First-principles data

At the hybrid DFT (HSE06) level, Zn substituting for In in Pd3In (Pm-3m) (1 in 8) shows an average DOS within approximately ±0.4 eV of the Fermi level of 0.550 states/eV per atom. According to rSCAN, cadmium substituting for aluminum in PdGa4Al (No. 140) (with 25% cadmium) (remark: doubtful) has an average DOS within approximately ±0.4 eV of the Fermi level of 0.278 states/eV per atom. At the r2SCAN+rVV10+SOC level, Y2Ir4GaGe3 (P-4m2) shows an average DOS within approximately ±0.4 eV of the Fermi level of 0.474 states/eV per atom. At the DFT-PBEsol level, MgAu8Al2 (No. 12) shows an average DOS within approximately ±0.4 eV of the Fermi level of 0.245 states/eV per atom, a G_VRH of 33.31 GPa, an E_Hill of 92.78 GPa, a Voigt-Reuss-Hill Poisson ratio ν_VRH of 0.393, a longitudinal sound velocity vl (polycrystalline) of 3.537 km s⁻¹ and an isotropic aggregate VS of 1.486 km s⁻¹. At the r2SCAN+D4 level, a neutral strontium vacancy (15-fold site) in Sr3Zn3Al (No. 2) (28-atom supercell) shows an average DOS within approximately ±0.4 eV of the Fermi level of 0.629 states/eV per atom. At the DFT-PBEsol level, VAu4 (No. 69) shows an average DOS within approximately ±0.4 eV of the Fermi level of 0.653 states/eV per atom and a largest local magnetic moment (spin contribution) of 1.160 μB. Experimentally, VAu4 (I4/m) has an ordered moment of 1 μB (for V, pulsed-field magnetization). At the DFT-PBEsol level, Ge substituting for Si in Fe2Al3Si (Fd-3m) (1 in 4) shows an average DOS within approximately ±0.4 eV of the Fermi level of 0.602 states/eV per atom. At the DFT (LDA) level, iodine substituting for tellurium in Sc2TeSe (No. 194) (1 in every 8 substituted) shows an average DOS within approximately ±0.4 eV of the Fermi level of 0.515 states/eV per atom. According to TASK, Mn2Au10AlIn (No. 139) has an average DOS within approximately ±0.4 eV of the Fermi level of 0.297 states/eV per atom, a spin polarization ratio near the Fermi energy of -11.67 % and a largest local magnetic moment (spin contribution) of 4.434 μB. At the HISS level, TiNb7Al4C4 (No. 156) shows an average DOS within approximately ±0.4 eV of the Fermi level of 0.293 states/eV per atom. At the DFT-PBEsol level, gold substituting for palladium (4-fold site) in Y2Pd3AgAl4 (No. 21) (1 in every 9 substituted) shows an average DOS within approximately ±0.4 eV of the Fermi level of 0.598 states/eV per atom. At the DFT (LDA) level, Ni5GaAs (No. 123) shows an average DOS within approximately ±0.4 eV of the Fermi level of 0.447 states/eV per atom.